Calculated properties

| crystal | symmetry | case | theory | remark | volume [Å³ per atom] | measured |
|---|---|---|---|---|---|---|
| ScCu2InO4 | C2/m | -2% biaxial strain in the (001) plane | PET-OMAD-S (machine-learned potential) | - | 13 | - |
| Al2B4N3As3 | P3m1 | - | rev-vdW-DF2 | - | 11 | - |
| Tl3NbSe4 | I-43m | - | RPBE | - | 35 | - |
| Pb2SSe | Pmm2 | - | PET-MAD-S 1.6 (machine-learned potential) | - | 28 | - |
| Ga2PAs | P3m1 | - | DFT (PBE) | - | 23 | - |
| SrZnAl2As | P3m1 | - | MACE-MPA-0 (machine-learned potential) | - | 24 | - |
| GaAlPSb | R3m | +1.5% biaxial strain in the (10-10) plane | PET-OMat-S (machine-learned potential) | - | 26 | - |
| In2CO | R-3m | -0.8% uniaxial strain along [0001] | SevenNet-l3i5 (machine-learned potential) | - | 14 | - |
| corundum-type gallium sesquioxide | - | +1% uniaxial strain along [0001] | DFT (PBEsol) | - | 10 | unstrained Ga2O3 (C2/m): volume 10.44 Å³/atom (273 K, diffraction) |
| Hf2CoNi2Si4 | Imm2 | at 5 GPa | SCAN | - | 15 | - |
| Ta2O5 | Pmm2 | - | MACE-MPA-0+D3(BJ) (machine-learned potential) | doubtful | 13 | Ta2O5 (Pmmm): volume 12.73 Å³/atom (diffraction) |
| Sc8AlInN10 | R-3m | at 12 GPa | DFT (PBE) | - | 11 | - |
| epsilon-Ag3Sn | Pmmn | +2.4% biaxial strain in the (010) plane | DFT (PBE) | - | 20 | unstrained Ag3Sn (Pmmn): volume 18.49 Å³/atom (diffraction) |
| zinc-blende SiGe | F-43m | - | DFT (PBEsol) | - | 21 | - |
| VCl2Br2 | Cm | at 3 GPa | vdW-DF2 | - | 25 | - |
| In4As3N | P-43m | - | PET-MAD-S 1.6 (machine-learned potential) | - | 25 | - |